Simulation summary

Co₃Fe₄Ni in I4/mmm, (100) in-plane biaxial strain of +2.4% | rVV10 | net magnetic moment μ 2.1 μB per atom
chromium diantimonide (CrSb₂) in Pnn2, ε_[010] = -1.2%, uniaxial | GGA-PBE | near-Fermi-level density of states (DOS, window half-width ≈ 0.4 eV) 0.296 states/eV per atom | largest single-site spin moment (m_max) 3.098 μ_B; vs observed: unstrained CrSb2 (Pnnm): ordered moment = 1.94 μB (for Cr, by neutron diffraction)
SnGeSi in P3m1 | HSE06 hybrid DFT | calculated band gap E_g 0.0 eV
Ga₂InN₃ in Cm | GGA-PBE | average volume per atom 13 Å³ per atom
silver(I) iodide (AgI) in Fm3̄m | PET-OMat-S (machine-learned potential) | polycrystalline longitudinal elastic wave velocity v_l 2.725 km/s | transverse elastic wave velocity in the polycrystal 1.291 km/s | Debye temperature Θ_D from the average sound velocity 140.7 K; vs observed: AgI (phase not stated): longitudinal speed of sound = 2.29 km/s (298 K), transverse speed of sound = 0.88 km/s (298 K); AgI (zincblende, F-43m): Debye temperature = 134 K
BaBiClSr in P4/mmm | GGA-PBEsol | average volume per atom 37 Å³ per atom
spinel silicon nitride | PET-OMat-S (machine-learned potential) | average volume per atom 8 Å³ per atom; vs observed: Si3N4 (P63/m): volume = 10.39 Å³/atom (200 K, diffraction)
HfN₃NbZr in Imm2, (001) in-plane biaxial strain of -0.8% | GGA-PBE (remark: doubtful) | d_max from Hf to its first coordination shell 2.239 Å
Al₆CoRhRu₄ in P4mm, (001) in-plane biaxial strain of +2.25% | GGA-PBEsol | strain component in the direction normal to (001) -1.660 %
GeSe in P63/mmc | DFT-LDA | near-Fermi-level density of states (DOS, window half-width ≈ 0.2 eV) 0.149 states/eV per atom | G_VRH 32.71 GPa | Hill-averaged Young's modulus 83.96 GPa | Poisson's ratio (Voigt–Reuss–Hill average) 0.283 | polycrystalline longitudinal elastic wave velocity v_l 4.358 km/s | transverse elastic wave velocity in the polycrystal 2.396 km/s
MnO₆SnSr₂ in P4/mmm | GGA-PBEsol (remark: not the ground state) | calculated density 6.054 g/cm^3 | average nearest-neighbour interatomic distance 2.078 Å | lattice parameter a 3.942 Å | lattice parameter c 7.851 Å | average nearest-neighbor distance at the 6-coordinate Mn site 1.930 Å
Mg₂O₈SSe in Amm2 | GGA-PBEsol | calculated density 3.408 g/cm^3 | average nearest-neighbour interatomic distance 1.644 Å | lattice parameter a 6.538 Å | lattice parameter b 5.328 Å | lattice parameter c 8.047 Å | average nearest-neighbor distance at the 6-coordinate Mg site 2.109 Å